Simulation summary

* B2 MgSc, started as CsCl type: PBEsol density ρ 2.541 g/cm³, average nearest-neighbor distance 3.086 Å, unit-cell edge length a 3.564 Å, shortest Sc nearest-neighbor distance 3.086 Å [measured: a = 3.597 Å (experiment quoted from Pearson's Handbook)]
* HfTa2Nb3C6 (Cm), +3% biaxial strain in the (100) plane: PBEsol maximum distance from Ta to its first-shell neighbors 2.278 Å, out-of-plane strain normal to (100) -2.045 %
* PdAu6CuIn2 (P3m1): AM05 (remark: doubtful: it includes the strain energy of another functional's geometry) formation enthalpy 0.0 eV per atom
* Ag2CuSn (Pmm2), +2% biaxial strain in the (001) plane: MACE-MPA-0 (machine-learned potential) E_strain 3.519 meV per atom, average in-plane stress (σ_xx + σ_yy)/2 (tensile > 0) 1.546 GPa
* SnSiO4 (Pc), +3% uniaxial strain along [010]: PBEsol hole effective mass m_h* harmonically averaged over directions 4.947 mₑ, E_strain 0.804 meV per atom, axial stress under uniaxial loading (tensile positive) 0.738 GPa
* CsCu2Br3 (Cmcm), +1% uniaxial strain along [010], other dimensions held: r2SCAN average nearest-neighbor distance 2.673 Å, shortest Cs–X distance (X in the first shell) 3.682 Å, maximum distance from Cs to its first-shell neighbors 3.860 Å
* ordered In0.5Ga0.5Se (R3m), +2% biaxial strain in the (0001) plane: PBE+D3(BJ) unit-cell edge length a 3.971 Å, c lattice constant 23.99 Å, density ρ 5.207 g/cm³, average nearest-neighbor distance 2.586 Å, shortest In–X distance (X in the first shell) 2.620 Å, maximum distance from In to its first-shell neighbors 2.643 Å
* Sn3Ge5S4Se4, sheet: LDA hole effective mass m_h* harmonically averaged over directions 0.188 mₑ